Computed values

NaInO2 in R-3m was studied in PBEsol, where its formation energy from the elements equals -1.70 eV atom⁻¹.

As measured, O4PbW (I41/a) has a bulk modulus of 64 GPa (single crystal, high-pressure single-crystal X-ray diffraction). stolzite (O4PbW) was studied in rev-vdW-DF2, where its bulk elastic modulus equals 72 GPa.

As measured, CdSb (Pbca) has a formation enthalpy of -14.4 kJ/mol (298 K). Within PBE+D3, CdSb in Pbca is found to have a formation energy from the elements of 0.00 eV atom⁻¹.

Within rVV10, MnO3Y in P63cm is found to have a formation energy from the elements of -2.88 eV atom⁻¹.

EuO4V in I41/amd was studied in HSE06+D3, where its net spin moment equals 1.00 μ_B/atom.

Heusler GaMnRu2 was studied in rev-vdW-DF2, where its formation energy from the elements equals -0.23 eV atom⁻¹.

In the lab, FK (Fm-3m) shows an electronic permittivity of 1.83 (squared refractive index extrapolated from visible to infinite wavelength). rocksalt FK was studied in HSE06+D3, where its ion-clamped dielectric constant equals 1.91.

In experiments on CoF2 (P42/mnm), a = 4.7, c = 3.18 Å (rutile). CoF2 in P42/mnm was studied in revPBE, where its a equals 4.809 Å and its unit-cell parameter c equals 3.240 Å.